First-principles data

According to r²SCAN, TiIr2 (space group I41/amd) has an atomic volume of 15 Å³ per atom. According to r2SCAN+rVV10, trigonal CuSn2Sb3 (space group P3m1) has an atomic volume of 28 Å³ per atom. At the r²SCAN level, orthorhombic Y3P2S (space group Immm) shows an atomic volume of 22 Å³ per atom. At the r2SCANh level, tetragonal CdZnTe2 (space group I-42d) shows an atomic volume of 32 Å³ per atom. According to r²SCAN, hexagonal Zr2TcAl3 (space group P63/mmc) has an atomic volume of 17 Å³ per atom. According to HSE06, orthorhombic MgCd3S4 (space group Pmn21) has an atomic volume of 25 Å³ per atom. At the r2SCAN0 level, Be35MoO36 (space group P3m1) shows an atomic volume of 7 Å³ per atom. As measured, Fe (Im-3m) has a volume of 11.73 Å³/atom (diffraction). At the r²SCAN level, hcp Fe (spin polarization neglected) shows an atomic volume of 10 Å³ per atom. At the r²SCAN level, monoclinic K2Na5 (space group C2/c) shows an atomic volume of 47 Å³ per atom. According to r2SCAN+rVV10, rhombohedral Ag2CdSn3Se8 (space group R-3m) has an atomic volume of 26 Å³ per atom. At the r²SCAN level, tetragonal Sc5Te4 (space group I4/m) (spin polarization neglected) shows an atomic volume of 27 Å³ per atom. At the r2SCAN+rVV10 level, CaYCu (space group Cmcm) shows an atomic volume of 28 Å³ per atom. According to r²SCAN, MgNi6Ga6 (space group P6/mmm) has an atomic volume of 13 Å³ per atom. At the r2SCAN+rVV10 level, hexagonal Mg2Sn3O8 (space group P63mc) shows an atomic volume of 12 Å³ per atom. According to r²SCAN, cubic MgAuIn (space group F-43m) has an atomic volume of 22 Å³ per atom. At the r2SCAN+rVV10 level, tetragonal Ga2AlAs3 (space group I-4m2) shows an atomic volume of 23 Å³ per atom.